DFT results

1. rock salt calcium sulfide: LDA shear modulus (Hill average) 45.46 GPa, Young's modulus (Hill average) 111.5 GPa, elastic constant C11 156.2 GPa, elastic constant C12 23.77 GPa, elastic constant C44 35.20 GPa, Poisson's ratio (Hill average) 0.226
2. cubic perovskite rubidium zinc fluoride (Pm3̄m, no. 221): PBEsol shear modulus (Hill average) 37.84 GPa, Young's modulus (Hill average) 97.95 GPa, elastic constant C11 128.5 GPa, elastic constant C12 54.69 GPa, elastic constant C44 38.50 GPa
3. B2 ScMg (Pm3̄m, no. 221): PET-MAD-S 1.6 (machine-learned potential) shear modulus (Hill average) 32.03 GPa, Young's modulus (Hill average) 79.68 GPa, elastic constant C11 69.63 GPa, elastic constant C12 42.95 GPa, elastic constant C44 56.76 GPa, Poisson's ratio (Hill average) 0.244
4. α-GeTe (R3m): PBEsol shear modulus (Hill average) 33.22 GPa, Young's modulus (Hill average) 79.63 GPa, elastic constant C11 106.0 GPa, elastic constant C12 19.17 GPa, elastic constant C13 25.79 GPa; vs observed: shear modulus 23.4 GPa (ultrasonic pulse-echo time of flight), Young's modulus 58.5 GPa (rhombohedral, ceramic, 300 K, derived from ultrasonic sound velocities)
5. 2H-aluminum nitride, at 15 GPa: PBEsol shear modulus (Hill average) 118.9 GPa, Young's modulus (Hill average) 309.3 GPa, elastic constant C11 439.0 GPa, elastic constant C12 199.4 GPa, elastic constant C13 166.5 GPa; vs observed: AlN (P63mc) at ambient pressure: shear modulus 127 GPa (typical polycrystalline ceramic, density 3.23 g/cm3), Young's modulus 340 GPa (ceramic, 98% AlN), C11 410.5 GPa (single crystal, ultrasonic pulse-echo), C12 149 GPa; AlN (wurtzite, P63mc) at ambient pressure: C13 99 GPa (298 K)
6. Ta₂RuPt (I4/mmm, no. 139): PET-OMAD-S (machine-learned potential) shear modulus (Hill average) 85.37 GPa, Young's modulus (Hill average) 230.3 GPa, elastic constant C11 306.0 GPa, elastic constant C12 233.5 GPa, elastic constant C13 201.6 GPa, elastic constant C33 408.6 GPa
7. AlWC₂ (P6̄m2, no. 187): PET-OMat-S (machine-learned potential) shear modulus (Hill average) 85.82 GPa, Young's modulus (Hill average) 228.2 GPa, Poisson's ratio (Hill average) 0.330, longitudinal speed of sound in a polycrystal 6.374 km/s, transverse speed of sound in a polycrystal 3.213 km/s, elastic Debye temperature 472.1 K
8. NbRuSi (F4̄3m, no. 216): MACE-MPA-0 (machine-learned potential) shear modulus (Hill average) 85.81 GPa, Young's modulus (Hill average) 230.2 GPa, elastic constant C11 336.5 GPa, elastic constant C12 194.8 GPa, elastic constant C44 97.51 GPa, Poisson's ratio (Hill average) 0.341
9. Al₄PAs₃ (I4̄2m, no. 121): GFN1-xTB (tight binding) shear modulus (Hill average) 30.71 GPa, Young's modulus (Hill average) 80.12 GPa, elastic constant C11 94.76 GPa, elastic constant C12 55.23 GPa, elastic constant C13 55.46 GPa, elastic constant C33 93.65 GPa
10. BaAlGeH (P3m1, no. 156): PBEsol shear modulus (Hill average) 40.10 GPa, Young's modulus (Hill average) 95.25 GPa, elastic constant C11 129.8 GPa, elastic constant C12 29.78 GPa, elastic constant C13 25.76 GPa, elastic constant C33 62.81 GPa
11. rock salt lead telluride (Fm3̄m, no. 225): PBEsol shear modulus (Hill average) 27.33 GPa, Young's modulus (Hill average) 68.25 GPa, elastic constant C11 126.3 GPa, elastic constant C12 4.73 GPa, elastic constant C44 14.92 GPa, Poisson's ratio (Hill average) 0.249; vs observed: shear modulus 23.1 GPa, Young's modulus 56.9 GPa, C11 105.3 GPa (single crystal, 300 K), C12 7.64 GPa (altaite, 298 K), C44 13 GPa (altaite, 298 K), Poisson's ratio 0.28 (rock salt, ultrasonic sound velocity)
12. B1 rubidium bromide: PBEsol shear modulus (Hill average) 6.95 GPa, Young's modulus (Hill average) 17.89 GPa, elastic constant C11 33.57 GPa, elastic constant C12 4.17 GPa, elastic constant C44 3.99 GPa; vs observed: shear modulus 6.35 GPa (rock salt, single crystal, 300 K, Hill average of measured single-crystal constants, ultrasonic pulse), Young's modulus 17 GPa (polycrystal, 298 K), C11 38.6 GPa (at 4.2 K, on a single crystal), C12 5.15 GPa (300 K), C44 3.8 GPa (cubic, single crystal, 300 K)
13. zinc-blende GaAs (F-43m): PET-OMAD-S (machine-learned potential) shear modulus (Hill average) 37.52 GPa, Young's modulus (Hill average) 94.09 GPa, elastic constant C11 97.15 GPa, elastic constant C12 46.95 GPa, elastic constant C44 49.13 GPa, Poisson's ratio (Hill average) 0.254; vs observed: shear modulus 46.6 GPa, Young's modulus 120 GPa (zincblende), C11 122.1 GPa (zincblende), C12 53.8 GPa (zincblende, 300 K, recommended value), C44 59.4 GPa (zincblende, single crystal, pure), Poisson's ratio 0.24
14. WVN (P4/nmm): PET-OMAD-S (machine-learned potential) shear modulus (Hill average) 134.9 GPa, Young's modulus (Hill average) 352.4 GPa, elastic constant C11 474.4 GPa, elastic constant C12 345.0 GPa, elastic constant C13 147.9 GPa, elastic constant C33 514.1 GPa
15. SnSi3 (P3m1): PBEsol shear modulus (Hill average) 41.93 GPa, Young's modulus (Hill average) 105.7 GPa, elastic constant C11 130.5 GPa, elastic constant C12 51.95 GPa, elastic constant C13 32.43 GPa, elastic constant C33 168.4 GPa
16. B3 beryllium telluride, at 4 GPa: PBEsol shear modulus (Hill average) 43.56 GPa, Young's modulus (Hill average) 109.7 GPa, elastic constant C11 116.9 GPa, elastic constant C12 55.22 GPa, elastic constant C44 54.89 GPa; vs observed: BeTe (F-43m): C11 89 GPa (film, Raman frequencies of folded acoustic phonons)
17. Na₄I₃Br (Pm3̄m, no. 221): PET-OMAD-S (machine-learned potential) shear modulus (Hill average) 9.46 GPa, Young's modulus (Hill average) 23.91 GPa, highest zone-centre vibration of the computed cell 144.4 cm⁻¹, energy of mixing from NaI and NaBr in the Fm-3m structure 13.44 meV/atom, Poisson's ratio (Hill average) 0.263, longitudinal speed of sound in a polycrystal 2.837 km/s
18. AuCu3-type YIn₃ (Pm3̄m, no. 221): PET-OMAD-S (machine-learned potential) shear modulus (Hill average) 29.70 GPa, Young's modulus (Hill average) 76.46 GPa, elastic constant C11 92.62 GPa, elastic constant C12 43.48 GPa, elastic constant C44 33.72 GPa, Poisson's ratio (Hill average) 0.287
19. ZnCdTe2 (P-4m2): PBEsol shear modulus (Hill average) 17.97 GPa, Young's modulus (Hill average) 47.67 GPa, highest zone-centre vibration of the computed cell 169.5 cm⁻¹, energy of mixing from CdTe and ZnTe in the F-43m structure 10.83 meV/atom, Poisson's ratio (Hill average) 0.327, longitudinal speed of sound in a polycrystal 3.466 km/s
20. MgZn₃F₈ (Immm, no. 71): PBEsol shear modulus (Hill average) 38.74 GPa, Young's modulus (Hill average) 104.0 GPa, highest zone-centre vibration of the computed cell 509.5 cm⁻¹, energy of mixing from MgF2 and ZnF2 in the P42/mnm structure 1.444 meV/atom, Poisson's ratio (Hill average) 0.342, longitudinal speed of sound in a polycrystal 5.986 km/s
21. CaLa3 (Pm-3m): PET-OMAD-S (machine-learned potential) shear modulus (Hill average) 8.18 GPa, Young's modulus (Hill average) 21.89 GPa, highest zone-centre vibration of the computed cell 148.3 cm⁻¹, energy of mixing from Ca and La in the Fm-3m structure 63.66 meV/atom, Poisson's ratio (Hill average) 0.338, longitudinal speed of sound in a polycrystal 2.510 km/s
22. K₂NaInF₆ (Fm3̄m, no. 225): CHGNet 0.3.0 (machine-learned potential) shear modulus (Hill average) 16.11 GPa, Young's modulus (Hill average) 41.93 GPa, elastic constant C11 66.31 GPa, elastic constant C12 19.71 GPa, elastic constant C44 12.53 GPa, Poisson's ratio (Hill average) 0.302
23. L12 LaSn3 (Pm-3m): PET-OMAD-S (machine-learned potential) shear modulus (Hill average) 16.51 GPa, Young's modulus (Hill average) 45.28 GPa, elastic constant C11 67.58 GPa, elastic constant C12 53.94 GPa, elastic constant C44 29.41 GPa, highest zone-centre vibration of the computed cell 139.4 cm⁻¹; vs observed: Young's modulus 64 GPa (nanoindentation), C11 70.5 GPa (295 K, inelastic neutron scattering), C12 42 GPa (295 K, inelastic neutron scattering), C44 33.5 GPa (295 K, inelastic neutron scattering)
24. NaCl-type magnesium selenide, at 3 GPa: PBEsol shear modulus (Hill average) 49.75 GPa, Young's modulus (Hill average) 122.8 GPa, elastic constant C11 154.2 GPa, elastic constant C12 38.55 GPa, elastic constant C44 45.00 GPa